Calculated properties

NaCr3Fe2O8 [R-3m] by PBE+U -> magnetic moment per atom 0.07 μ_B/atom
CoCu [P6̄m2] by PBE+SOC -> magnetic moment per atom 0.79 μ_B/atom
Li₄Ni₃WO₈ [R3̄m] by r²SCAN -> magnetic moment per atom 0.38 μ_B/atom
Ge₂MoCrTe₆, two-dimensional (2D) nanosheet, -1% biaxial strain in its plane by PBEsol -> magnetic moment per atom 0.57 μ_B/atom
DyY [R3̄m] by LDA -> magnetic moment per atom 2.35 μ_B/atom
Tl₂MnGeTe₄ [I4̄2m], +2.4% biaxial strain in the (001) plane by RPBE -> magnetic moment per atom 0.00 μ_B/atom
rocksalt manganese sulfide by PBE (remark: not the ground state) -> magnetic moment per atom 2.25 μ_B/atom
VPtS2Se2, sheet, on the lattice of VSnS2Se2 by LDA -> magnetic moment per atom 0.17 μ_B/atom
lithium iron nitride [Ibam], +0.5% uniaxial strain along [010] by PBEsol -> magnetic moment per atom 0.13 μ_B/atom
Mn₂Co₄SnSb [R3̄m], on the lattice of Mn2Co4GeSb by PBE -> magnetic moment per atom 1.36 μ_B/atom; vs lab value: unstrained Co2MnSn0.5Sb0.5 (alloy, Fm-3m): saturation moment per atom = 1.315 μB (5 K, SQUID)
CaMnNiO₄ [Pmmn] by r²SCAN -> magnetic moment per atom 0.00 μ_B/atom
SnVS₃Se [P3m1] by PBE -> magnetic moment per atom 0.05 μ_B/atom
lead iron tantalate [P4/mmm], +2.4% biaxial strain in the (001) plane by HSE06 (remark: not the ground state) -> magnetic moment per atom 0.50 μ_B/atom
PbRuSe4 [Cmmm] by vdW-DF-cx -> magnetic moment per atom 0.00 μ_B/atom
Cu₂TiSnO₆ [R3] by PBE -> magnetic moment per atom 0.20 μ_B/atom
NaCrSe₂ [R3̄m], +1.5% shear strain between [0001] and [1-100] by PW91 -> magnetic moment per atom 0.75 μ_B/atom; vs lab value: unstrained NaCrSe2 (R-3m): saturation moment per atom = 0.75 μB (single crystal, in a saturating field, 2 K, SQUID magnetometry)